Within DFT (PBEsol), the neutral Zn<sub>Te</sub> defect (site 4 of 5) in Cd<sub>2</sub>Zn<sub>3</sub>Te<sub>5</sub> (#160) (40-atom cell, from the pure elements) (remark: doubtful) is found to have a formation energy E<sub>f</sub> of 3.15 eV.
Within N12, a neutral Mo-on-Cu antisite in Mo5CuAl2 (P-4m2) (32-atom cell) is found to have a density of electronic states g(E) within roughly 0.4 eV on either side of the Fermi level of 0.618 states/eV per atom.
The neutral v<sub>Sb</sub> defect in Al<sub>4</sub>As<sub>3</sub>Sb (#38) (48-atom cell, from the pure elements) was studied in DFT (PBEsol), where its formation energy E<sub>f</sub> equals 2.69 eV.
Within r2SCAN+rVV10, Fe<sub>2</sub>Pt<sub>3</sub> (#43) (remark: doubtful: it includes the strain energy of another functional's geometry) is found to have a ΔH<sub>f</sub> of -0.23 eV atom⁻¹.
Ti3Mo2Al (P4/mmm) was studied in PET-OMat-S (machine-learned potential), where its average volume per atom equals 16.1 A^3/atom.
Within mTASK, Se substituting for Br (next to 6 K) in CsK2Br3 (P-3m1) (1 in 12) is found to have a total magnetic moment per cell of 1 μB.
Bi<sub>3</sub>SbSe<sub>2</sub>Te<sub>4</sub> (#8) was studied in DFT (LDA), where its calculated band gap equals 0.42 eV.
Within hybrid DFT (HSE06), In<sub>2</sub>Al<sub>2</sub>PAs<sub>3</sub> (#35) is found to have an average volume per atom of 24.8 A^3/atom.
Within r2SCAN+rVV10, the Mn<sub>Ta</sub> defect in TaAl<sub>2</sub> (#62) (1 in 8) is found to have a substitutional energy of 0.39 eV.
Within hybrid DFT (HSE06), a (110) slab of MgPdAuZn (about 13 Å thick, with Cu for the outermost Au) is found to have a density of electronic states g(E) within roughly 0.2 eV on either side of the Fermi level of 0.331 states/eV per atom.
Within MS0, the (100) surface of LaZn3Al (I4mm) (8.6 Å film) is found to have a density of electronic states g(E) within roughly 0.2 eV on either side of the Fermi level of 0.540 states/eV per atom.
Within DFT (PBEsol), MgZnSeTe (#160) is found to have a G<sub>H</sub> of 18.20 GPa, a Young's modulus E in the Hill approximation of 48.53 GPa, a C<sub>11</sub> of 81.10 GPa, a C<sub>12</sub> of 37.00 GPa, a C<sub>13</sub> of 30.21 GPa and a C<sub>33</sub> of 79.64 GPa.
Within LC-ωPBE, the neutral v<sub>O</sub> defect (next to 1 Mg, 2 Sn and 1 Zn) in Mg<sub>3</sub>ZnSn<sub>2</sub>O<sub>8</sub> (#44) (28-atom cell) is found to have a calculated maximum bandgap in the neighbourhood of the Fermi energy of 7.307 eV and a calculated HOMO-LUMO energy gap ΔE<sub>HL</sub> of 7.307 eV.
A neutral Rh vacancy in Mg4Rh2AuCu (R-3m) (32-atom cell, from the pure elements) was studied in r2SCAN+SOC (remark: doubtful: it includes the strain energy of another functional's geometry), where its formation energy E<sub>f</sub> equals 0.86 eV.
InGaSbAlAs4 (I-4) was studied in DFT (r2SCAN) (remark: doubtful: the cell and its end members may not have kept one structure), where its enthalpy of mixing ΔH<sub>mix</sub> from the I-4 end members InGa<sub>2</sub>AlAs<sub>4</sub> and InSb<sub>2</sub>AlAs<sub>4</sub> equals 46.30 meV per atom.
Within DFT (LDA), the Zr<sub>Sc</sub> defect in YScAl<sub>4</sub> (#216) (1 in 8) (remark: doubtful: it includes the strain energy of another functional's geometry) is found to have a substitutional energy of -0.09 eV.
Within hybrid DFT (HSE06), LiIrF<sub>6</sub> (10-10) (#148) (4.5 Å film) is found to have an IP of 9.13 eV.
The Ti<sub>Zr</sub> defect in face-centered cubic Zr (1 in 27) was studied in PET-OMat-S (machine-learned potential), where its substitutional energy equals 0.23 eV.
AlSCl (#12) was studied in rev-vdW-DF2, where its calculated maximum bandgap in the neighbourhood of the Fermi energy equals 3.733 eV and its calculated HOMO-LUMO energy gap ΔE<sub>HL</sub> equals 3.733 eV.
The Ti<sub>Mo</sub> defect (site 3 of 4) in W<sub>2</sub>Mo<sub>7</sub>Pt<sub>3</sub> (#6) (1 in 14) was studied in DFT (PBEsol), where its density of electronic states g(E) within roughly 0.4 eV on either side of the Fermi level equals 0.870 states/eV per atom.
Within DFT (PBEsol), Au substituting for Cu (site 2 of 2) in BaCu3O4 (Cmmm) (1 in 12) is found to have a lattice parameter a of 5.531 Å, a lattice parameter b of 11.02 Å, a unit-cell edge length c of 3.913 Å, a mean dopant–neighbour distance over the 4 closest atoms of 2.010 Å and a change in average atomic volume of 1.351 %.
A neutral In-on-Mg antisite in MgRh4In3 (I4/mmm) (32-atom cell) was studied in DFT (r2SCAN), where its density of electronic states g(E) within roughly 0.4 eV on either side of the Fermi level equals 0.287 states/eV per atom.
Within AM05, Na<sub>2</sub>Nb<sub>2</sub>Se<sub>3</sub>S (#156) is found to have a calculated maximum bandgap in the neighbourhood of the Fermi energy of 0.556 eV and a calculated HOMO-LUMO energy gap ΔE<sub>HL</sub> of 0.556 eV.
Within DFT (r2SCAN), LaLuO<sub>3</sub> (#194) is found to have a calculated band gap of 3.67 eV. Experimentally, LaLuO3 (Pnma) has an optical gap of 5.6 eV (at an unstated temperature, on a single crystal).
Cu3Au-type PtNi<sub>3</sub> (111) (8.3 Å film) was studied in hybrid DFT (HSE06), where its calculated band gap equals 0.00 eV.
Within hybrid DFT (HSE06), BaAg2SiSe2Te2 (Fmm2) is found to have a calculated maximum bandgap in the neighbourhood of the Fermi energy of 1.270 eV and a calculated HOMO-LUMO energy gap ΔE<sub>HL</sub> of 1.270 eV.
Within WC, PdTeI (#131) is found to have a density of electronic states g(E) within roughly 0.4 eV on either side of the Fermi level of 0.518 states/eV per atom.
Within vdW-DF, the neutral Sr<sub>i</sub> defect in Sr<sub>2</sub>Pt<sub>4</sub>NiGe<sub>3</sub> (#115) (30-atom cell, from the pure elements) (remark: doubtful: it includes the strain energy of another functional's geometry) is found to have a formation energy E<sub>f</sub> of 3.27 eV.
Cs<sub>2</sub>CuMnCl<sub>6</sub> (100) (#139) (10.8 Å film) was studied in r2SCAN+rVV10, where its maximum site-projected spin moment equals 4.269 μB.
The (010) surface of TlCuTiTe3 (P21/m) (7.8 Å film) was studied in SCAN+rVV10 (remark: doubtful: it includes the strain energy of another functional's geometry), where its specific surface energy equals 0.44 J/m2.
WInO<sub>4</sub> (001) (#14) (10.6 Å film) was studied in MS1, where its conduction band minimum below the vacuum level equals 4.54 eV.
La3Cu2Zn (P4/mmm) was studied in vdW-DF3-opt2 (remark: doubtful: it includes the strain energy of another functional's geometry), where its ΔH<sub>f</sub> equals -0.20 eV atom⁻¹.